First-principles data

Ge15Si (Pm, #6), under 3 GPa pressure by PBE0 => calculated smallest direct gap 1.453 eV
CaBaTi2O6 (P4/mmm) by r2SCAN meta-GGA (remark: doubtful) => hole eff. mass (directional harmonic avg.) 1.194 m0
wurtzite SiC, uniaxially strained by -1% along [11-20] by EDIP (force field) => lowest q = 0 optical phonon frequency ν_opt (minus sign if imaginary) 304.9 cm^-1
LiCo3C (Pm-3m) by PET-OMat-S (machine-learned potential) => lowest q = 0 optical phonon frequency ν_opt (minus sign if imaginary) 127.5 cm^-1
TaW7 (C2/m, #12), under biaxial strain of -2.25% in the (001) plane by GFN1-xTB (tight binding) => atomic volume 16.3 Å³ per atom
alpha-quartz SiO2 (P3_221, #154), under biaxial strain of +1% in the (0001) plane by DFT (PBEsol) => ΔE vs. the undeformed cell 0.251 meV atom⁻¹, mean in-plane stress (negative in compression) 0.722 GPa
Nb3Ru6Co2Ni (Pmm2), at 8 GPa by DFT (PBE) => atomic volume 13.5 Å³ per atom
Hf3ZrO8 (Cmmm, #65) by r2SCAN meta-GGA (remark: doubtful) => hole eff. mass (directional harmonic avg.) 0.710 m0
MgCl2 (P4_2/mnm, #136), +2% (001) biaxial strain, out-of-plane dimension fixed by HSE06@PBE => calculated band-gap energy 5.81 eV; vs experiment: unstrained MgCl2 (R-3m): band gap = 9.2 eV
Zn6S2Se3Te (Cm, #8), uniaxially strained by -3.6% along [010] by Stillinger-Weber (force field) => ΔE vs. the undeformed cell 9.029 meV atom⁻¹, uniaxial normal stress (compression negative) -3.488 GPa
MoHfO4 (Cmmm), at 8 GPa by r2SCAN meta-GGA => net spin moment 0.33 Bohr magnetons per atom
delta′-NbN (P63/mmc), -1% biaxial strain in the (0001) plane by DFT (PBE) => atomic volume 10.6 Å³ per atom; vs experiment: unstrained NbN (P63/mmc): volume = 10.55 Å³/atom (diffraction)
γ-CuBr by GFN1-xTB (tight binding) => Hill shear modulus 11.70 GPa, Young's modulus (Voigt–Reuss–Hill average) 32.61 GPa, elastic stiffness constant C11 60.07 GPa, elastic stiffness constant C12 46.52 GPa, elastic stiffness constant C44 16.87 GPa; vs experiment: C11 = 43.5 GPa, C12 = 34.9 GPa, C44 = 14.7 GPa
MgGeO2 (P4mm, #99) by rev-vdW-DF2 (remark: doubtful) => hole eff. mass (directional harmonic avg.) 1.754 m0
MoO3-II by HSE06@PBE => calculated smallest direct gap 4.280 eV; vs experiment: MoO3 (orthorhombic alpha-MoO3, Pnma): smallest direct gap = 3.2 eV (nanostructure, diffuse reflectance spectroscopy)
NaFeSe2O8 (C2/m, #12) by PBE+U => largest on-site spin moment 4.330 μB